Computed values

double perovskite Ba2NiWO6; LDA; formation energy from the elements -2.64 eV atom⁻¹
α-MnMoO4 (C2/m); rVV10; formation energy from the elements -1.99 eV atom⁻¹; vs lab value: formation enthalpy -1190 kJ/mol, or -2.06 eV/atom (298 K, thermochemical tables)
cuprostibite (Cu2Sb); PET-OMATPES (a learned potential that was trained on r2SCAN), at its own relaxed structure and not DFT's; volume per atom 16.1 Å3/atom; vs lab value: volume 16.28 Å³/atom (diffraction)
NiO (Fm-3m); r2SCANh (remark: in its own antiferromagnetic order); total magnetic moment per atom 0.00 μ_B/atom
Ta2NiS5 (Cmcm); PBE0; lattice parameter a 3.425 angstrom; unit-cell parameter b 13.803 angstrom; lattice parameter c 15.117 angstrom; vs lab value: a = 3.415, b = 12.146, c = 15.097 Å (orthorhombic, earlier experimental structure determination, on the paper's own axes)
Mg10Si3O14(OH)4 (Pnn2); MS2; calculated electronic band gap 5.72 eV
ZrGeTe4 (Cmc21); r2SCAN+rVV10; lattice parameter a 4.007 angstrom; unit-cell parameter b 16.194 angstrom; lattice parameter c 11.078 angstrom; vs lab value: a = 3.986, b = 15.95, c = 11.021 Å (orthorhombic layered, single crystal XRD, on the paper's own axes)
monoclinic InTaO4; revTPSS; volume per atom 12.2 Å3/atom; vs lab value: volume 11.98 Å³/atom (diffraction)
Cu2MgSiS4 (Pmn21); SCAN; calculated smallest direct gap 2.21 eV; vs lab value: optical gap 3.2 eV (at an unstated temperature, by diffuse reflectance)
olivine-type Mg2GeSe4, at the r2SCAN geometry; G₀W₀@r2SCAN; calculated smallest direct gap 3.20 eV; vs lab value: band gap 2.02 eV (orthorhombic, single crystal)
Cr2AlC MAX phase (P63/mmc); PBE (remark: in its own antiferromagnetic order); total magnetic moment per atom 0.00 μ_B/atom
cubic BaF2 (Fm-3m); r2SCAN+D3; formation energy from the elements -4.22 eV atom⁻¹; vs lab value: formation enthalpy -1208 kJ/mol (298 K)
antifluorite K2Se (Fm-3m); B3LYP; calculated smallest direct gap 3.37 eV
cubic CsSnCl3 (Pm-3m); vdW-DF3-opt2; volume per atom 33.9 Å3/atom; vs lab value: volume 33.35 Å³/atom (diffraction)
alpha-ThSi2-type LaSi2; AM05; volume per atom 20.9 Å3/atom
rock-salt BaTe (Fm-3m), using the r2SCAN-rVV10 relaxed structure; an optimally tuned hybrid with spin-orbit coupling; calculated electronic band gap 2.70 eV
MnP-type PtGe (Pnma); AM05; volume per atom 16.1 Å3/atom; vs lab value: volume 16.08 Å³/atom (diffraction)
L21-Ni2TiAl; HSE06+D3; total magnetic moment per atom 0.15 μ_B/atom
perovskite RbMnF3 (Pm-3m); r2SCAN+U; calculated smallest direct gap 4.53 eV
half-Heusler HfNiSn (F-43m); BEEF-vdW, with its ensemble's spread; formation energy from the elements -0.56 eV atom⁻¹
TlAsSe2 (P21/c); SCAN; formation energy from the elements -0.26 eV atom⁻¹
kagome-staircase Ni3V2O8; optB86b-vdW; formation energy from the elements -1.74 eV atom⁻¹
pyrite-type RhSe2 (Pa-3); rev-vdW-DF2; formation energy from the elements -0.42 eV atom⁻¹
calcite (CaCO3); BEEF-vdW; bulk modulus B_0 70 GPa; vs lab value: bulk modulus 69 GPa (calcite, 298 K)
α-MnSO4; optB88-vdW; volume per atom 12.1 Å3/atom; vs lab value: volume 12.09 Å³/atom (diffraction)
Bi2Fe4O9 (Pbam); HSE06+D3 (remark: D3 may have made this false); volume per atom 13.3 Å3/atom; vs lab value: volume 13.43 Å³/atom (diffraction)
KV4O10 (Cmcm); r2SCAN+rVV10; volume per atom 13.0 Å3/atom; vs lab value: volume 13.26 Å³/atom (diffraction)
CeSi (Pnma); SCAN; total magnetic moment per atom 0.76 μ_B/atom; vs lab value: saturation moment per atom 0.875 μB (orthorhombic FeB-type, single crystal)
TbVO4 (I41/amd); r2SCANh; lattice parameter a 7.140 angstrom; lattice parameter c 6.278 angstrom; vs lab value: a = 7.177, c = 6.329 Å
La5Si3 (I4/mcm); PBE; lattice parameter a 8.014 angstrom; lattice parameter c 13.914 angstrom; vs lab value: a = 7.953, c = 14.04 Å (Cr5B3 type)
MgNi3C (Pm-3m); PBE+D3; longitudinal sound speed c_l 6.42 km s⁻¹; transverse sound velocity v_t 3.05 km s⁻¹; Debye temp. 448 K; vs lab value: Debye temperature 287 K (cubic antiperovskite, ceramic, calorimetric, specific heat at 8 T)
alpha-ZrSi (Pnma); vdW-DF3-opt2; lattice parameter a 6.992 angstrom; unit-cell parameter b 3.785 angstrom; lattice parameter c 5.304 angstrom; vs lab value: a = 6.993, b = 3.784, c = 5.3 Å (powder, Debye-Scherrer XRD, on the paper's own axes)